First-principles data

LuPdAgSn (space group No. 216)
functional: r2SCAN meta-GGA
formation energy from the elements: -0.60 eV/atom

Li2MnWO6 (space group No. 146)
functional: r2SCAN meta-GGA
formation energy from the elements: -2.25 eV/atom

GaO(OH) (space group No. 160)
functional: DFT (PBEsol)
formation energy from the elements: -1.65 eV/atom
lab value: GaO(OH) (Pnma): formation enthalpy = -705.1 kJ/mol (powder, from solubility measurements and heat-capacity entropy)

TaNb2N5 (space group Cmcm)
functional: r2SCAN meta-GGA
formation energy from the elements: -1.14 eV/atom

GaGeSiAs (space group No. 160)
functional: r2SCAN meta-GGA
formation energy from the elements: -0.19 eV/atom

MgPtSi (space group F-43m)
functional: r2SCAN meta-GGA
formation energy from the elements: -0.64 eV/atom

Mg2PtZn (space group No. 225)
functional: r2SCAN meta-GGA
formation energy from the elements: -0.55 eV/atom

AcAgSb2 (space group No. 44)
functional: r2SCAN meta-GGA
formation energy from the elements: -0.82 eV/atom

Be4PbAs3 (space group No. 123)
functional: r2SCAN meta-GGA
formation energy from the elements: -0.05 eV/atom

Rb2GeS3 (space group No. 12)
functional: r2SCAN+rVV10
formation energy from the elements: -1.12 eV/atom

RbSiHF6 (space group No. 1)
functional: r2SCAN meta-GGA
formation energy from the elements: -2.99 eV/atom

Ca2Pd2Cd (space group No. 71)
functional: r2SCAN meta-GGA
formation energy from the elements: -0.68 eV/atom